compound; space group; functional; remark; formation energy [eV/atom]; measured
trigonal Ge2 Te5 Ti2; P-3m1, No. 164; rev-vdW-DF2; -; -0.4; -
hexagonal barium hafnium iridium silicide BaHfIr6Si4; P6/mmm, No. 191; LDA; doubtful: it includes the strain energy of another functional's geometry; -0.6; -
HfSn2SiO8; C2/m; SevenNet-0+D3(BJ) (machine-learned potential); -; -2.4; -
Li2ZnSnS4; I-4; SCAN; doubtful: it includes the strain energy of another functional's geometry; -1.0; -
monoclinic tin lead silicide Sn2Pb3Si3; Cm, No. 8; r²SCAN; -; 0.3; -
tetragonal Ag1 Li5 O2 S1; P4/mmm, No. 123; r²SCAN; doubtful: it includes the strain energy of another functional's geometry; -1.5; -
rhombohedral C3 Hf2 Pb3 Sn2; R3m, No. 160; SevenNet-l3i5 (machine-learned potential); -; 1.0; -
Te2TiO6; P21/c; rSCAN; doubtful: it includes the strain energy of another functional's geometry; -1.9; -
cubic lead strontium hafnium oxide PbSrHf2O6; Fm-3m, No. 225; GGA-PBEsol; -; -3.1; -
cubic SnHfO3; -; MACE-MPA-0 (machine-learned potential); -; -2.6; -
tetragonal indium gallium scandium nitride InGaSc2N4; P-42m, No. 111; PBE+D2; doubtful: it includes the strain energy of another functional's geometry; -0.9; -
hexagonal Mo1 S1 Se1; P-6m2, No. 187; r²SCAN; doubtful: it includes the strain energy of another functional's geometry; -0.8; -
CuNa2SbI6; P4/m; PET-MAD-S 1.6 (machine-learned potential); -; -0.8; -
PbSnI4; R-3m; r2SCAN+rVV10; -; -0.9; -
Sn5Ge3O8; Cm; rev-vdW-DF2; -; -1.3; -
tetragonal Ge6 Si5 Ta1; P-4m2, No. 115; GGA-PBEsol; -; 0.3; -
hexagonal Hf3 N8 Si3; P-6, No. 174; GGA-PBE; doubtful: it includes the strain energy of another functional's geometry; -1.3; -
orthorhombic W-Ag compound W6Ag; Fmmm, No. 69; PET-OMAD-S (machine-learned potential); -; 0.2; -
orthorhombic magnesium cadmium tin selenide Mg2CdSnSe4; Pmm2, No. 25; vdW-DF; -; -0.6; -
trigonal tantalum tin selenide TaSnSe4; P-3m1, No. 164; GGA-PBE; doubtful: it includes the strain energy of another functional's geometry; -0.5; -
hexagonal tin arsenide Sn3As4; P6_3/m, No. 176; PET-OMAD-S (machine-learned potential); -; 0.2; -
orthorhombic MgTi2O5 (magnesium dititanate); Pmmn, No. 59; BLYP; -; -3.1; MgTi2O5 (Cmcm): formation enthalpy = -2509 kJ/mol (298 K, NIST-JANAF thermochemical tables)
rhombohedral Mn2 S1 Te1; R-3m, No. 166; GGA-PBE; doubtful: it includes the strain energy of another functional's geometry; -0.2; -
CdHg4S5; R3m; BLYP; -; -0.4; -